Compound  Symmetry  System  Theory  Remark  Result  experiment
In2Al2AsPSb2  Pm, #6  -  PBE  -  Voigt–Reuss–Hill shear modulus 26.57 GPa; polycrystalline Young's modulus (Hill) 67.75 GPa; highest phonon frequency at q = 0 for the cell used in the calculation 333.0 cm-1; formation energy referenced to the Pm phases of InAlAsSb and InAlPSb 7.610 meV per atom; Voigt-Reuss-Hill Poisson ratio ν_VRH 0.275; calculated Vickers hardness (empirical relation) 4.013 GPa  -
Al3GaP2As2  Pm, #6  -  PET-OMAD-S (machine-learned potential)  -  mean atomic volume 21.6 Å^3/atom  -
α-cadmium indium selenide  -  neutral In vacancy defect (VIn), 28-atom cell, from the pure elements  PBE  -  formation energy E_f 3.28 eV  -
CuAlSe2 (copper aluminum diselenide)  Amm2, #38  two-dimensional (2D) nanosheet, 2 layers  LDA+SOC  doubtful  work function φ 4.72 eV  -
hcp Co  P63/mmc  -  LDA (VWN)  -  DOS within ~0.2 eV of EF 0.883 states/eV per atom; degree of spin polarisation around EF -57.34 %; maximum spin magnetic moment on a single atom 1.597 μ_B  ordered moment 1.71 μB (powder, for Co)
Si4C  Cm, #8  -  r²SCAN  -  DOS within ~0.4 eV of EF 0.127 states/eV per atom  -
Na3AgI4  P-43m, #215  -  PET-OMat-S (machine-learned potential)  -  mean atomic volume 43.3 Å^3/atom  -
Bi2Te3  R-3m  sheet, 1 layer  HSE06  -  ionization potential (IP) 5.74 eV  Bi2Te3 (R-3m): ionisation energy 5.3 eV (photoemission threshold)
Ti2CN  R-3m  (10-10) surface, 5.2 Å film  LDA  doubtful: it includes the strain energy of another functional's geometry  surface energy γ 4.15 J m-2  -
ZrSn2S6  -  P-for-S substitution (PS) (next to 1 Sn and 2 Zr) in a sheet, 5.56% P  LDA  doubtful  work function φ 6.42 eV  -
rhombohedral bismuth triiodide  -  two-dimensional (2D) nanosheet, 1 layer  PBEsol+D3(BJ)  -  ionization potential (IP) 6.23 eV  BiI3 (R-3): ionisation energy 6 eV (film, ultraviolet photoelectron spectroscopy)
TiWAl4  Amm2, #38  neutral Ti vacancy defect (VTi), 36-atom cell  r²SCAN  -  DOS within ~0.4 eV of EF 0.515 states/eV per atom  -
TaW3Si8  Cmmm  -  LDA  -  DOS within ~0.4 eV of EF 0.230 states/eV per atom  -
Ti2SnSiO8  I-4m2, #119  -  PBEsol  -  mass per unit volume 4.758 g/cc; mean nearest-neighbour distance 1.813 Å; a-axis lattice constant 6.372 Å; c lattice constant 6.368 Å; mean bond length at the Ti site for 4-fold coordination 1.972 Å  -
LiNbO3-type InFeO3  -  Cd-for-Fe substitution (CdFe), 12.5% Cd  AM05  not the ground state  DOS within ~0.4 eV of EF 0.455 states/eV per atom; degree of spin polarisation around EF -32.52 %; net μ_spin per cell 33.5 μ_B; maximum spin magnetic moment on a single atom 3.934 μ_B  -
TaNbO5  P2/m, #10  -  PBEsol  -  mean atomic volume 17.4 Å^3/atom  -
SrCaTe2  P4/mmm  (110) surface, 19.4 Å film  LAK  -  calculated minimum direct energy gap 2.280 eV  -
TaNSe  P4/nmm, #129  -  PBEsol  -  a-axis lattice constant 3.610 Å; c lattice constant 6.286 Å; mass per unit volume 11.11 g/cc; mean nearest-neighbour distance 2.341 Å; mean bond length at the Se site for 13-fold coordination 2.930 Å  -
CdI2-type tin diselenide  -  two-dimensional (2D) nanosheet, 3 layers  PBE+D3  -  electron affinity (EA) 5.26 eV  SnSe2 (P-3m1): electron affinity 5.18 eV (n-type)
Ni2GeSi(100) surface  Pmn21, #31  5.0 Å film  PBE  -  work function φ 4.29 eV  -
Cu3Sn(0001) surface  P63/mmc, #194  4.3 Å film  BLYP  -  work function φ 3.95 eV  -
Bi2TeSe  P3m1, #156  Cl-for-Te substitution (ClTe) (site 3 of 3), 1 in 9  LDA  doubtful: it includes the strain energy of another functional's geometry  energy of substitution -0.52 eV  -
Sn (tin)  Fm-3m, #225  (110)-oriented surface, 3.4 Å film  LDA  -  surface energy γ 0.60 J m-2  Sn (I41/amd): mean surface energy 0.685 J/m² (in Sn vapour, wire stretching)
β-InGaO3(100) surface  -  19.0 Å film  MACE-MPA-0 (machine-learned potential)  -  surface energy γ 0.40 J m-2  -
hexagonal perovskite cesium magnesium chloride  -  -  PBE  -  ΔEf -2.01 eV/atom  -
TaNbC2(11-20) surface  P-6m2, #187  6.1 Å film  MACE-MPA-0 (machine-learned potential)  -  surface energy γ 2.17 J m-2  -
ScTiN2  Pmmn, #59  -  PBE  -  a-axis lattice constant 3.080 Å; length of lattice vector b 4.382 Å; c lattice constant 6.198 Å  -
TiTaAl4  Amm2, #38  neutral Al vacancy defect (VAl) (site 1 of 4), 36-atom cell  r²SCAN  -  average outward relaxation of the first-neighbor shell around the defect -0.022 Å; maximum change in position of a host atom 0.084 Å  -
Cu2ZnSiSe4 (copper zinc silicon selenide)  I-4, #82  Al-for-Zn substitution (AlZn), 1 in 4  LDA  doubtful: it includes the strain energy of another functional's geometry  energy of substitution 0.70 eV  -
ZrTi4N5  C2/m, #12  neutral Zr on the Ti site (ZrTi) (site 1 of 2), 30-atom cell, from the pure elements  PBEsol  -  formation energy E_f 0.33 eV  -
SnGeSi4  Imm2, #44  neutral Sn on the Ge site (SnGe), 30-atom cell, from the pure elements  revPBE  doubtful: it includes the strain energy of another functional's geometry  formation energy E_f 0.40 eV  -
Ge3Si  R-3m, #166  neutral Ge on the Si site (GeSi), under +1% of biaxial strain in the (0001) plane ({111} on the underlying cubic axes), 32-atom cell  HSE06@PBE  -  calculated largest Eg near the Fermi energy 0.478 eV; calculated occupied-unoccupied gap 0.478 eV  -